Computed values

In the lab, CaCO3 (Pnma) shows a highest zone-centre phonon of 1575 cm⁻¹ (298 K, Raman spectroscopy). Calculations on calcium carbonate (CaCO3) [#14] with DFT-HSE06 yield an integrated molar absorption coefficient of the strongest IR line at the HSE06 level of 840 km/mol per formula unit, a ΣI_IR/V (all modes, HSE06) of 81.72 km/mol per Å³, a HSE06 intensity of the strongest IR band as a share of the total IR intensity of 21 % and a maximum phonon frequency ω_max at Γ (HSE06, no NAC) of 1326 1/cm.